Simulation summary

Formula & Space group & Method & Result & expt. \\
\hline
Na2GeSe3 & Cmc21 & DFT-HSE06 & calculated direct band gap 2.64 eV; calculated band gap with SOC 2.60 eV & Na2GeSe3 (P21/c): band gap 2.6 eV (absorption edge in optical transmission) \\
HgNa2Te & Fm-3m & DFT-HSE06 & calculated direct band gap 1.12 eV & - \\
B3S4Cl & Cmc21 & DFT-HSE06 & calculated direct band gap 3.72 eV & - \\
ScSbSi2Se6 & R3 & DFT-HSE06 & calculated direct band gap 2.39 eV; calculated band gap with SOC 2.04 eV & - \\
NbLiO2 & P63/mmc & DFT-HSE06 & calculated direct band gap 2.40 eV & - \\
Hg4SeS3 & P-43m & DFT-HSE06 & calculated direct band gap 0.19 eV; calculated band gap with SOC 0.16 eV; volumetric mass density 7.56 g cm⁻³; signed distance to the hull of all other phases (positive above) 4 meV per atom & - \\
Te3SO12 & P-1 & DFT-HSE06 & calculated direct band gap 2.01 eV & - \\
SiTeSe & Cc & DFT-HSE06 & calculated direct band gap 2.63 eV; calculated band gap with SOC 2.23 eV & - \\
Ca9(OH)16Te·H2O & Cm & r2SCAN+rVV10 & calculated direct band gap 3.16 eV & - \\
SiOS3 & P31 & DFT-HSE06 & calculated direct band gap 2.83 eV & - \\
Bi2LaO4Cl & P4/mmm & DFT-HSE06 & calculated direct band gap 2.76 eV & Bi2LaO4Cl (P21/c): band gap 2.79 eV (powder, optical absorption edge) \\
In8Ag8SbTe7S7I & P1 & HSEsol & calculated direct band gap 0.69 eV; volumetric mass density 5.69 g cm⁻³; signed distance to the hull of all other phases (positive above) 60 meV per atom & - \\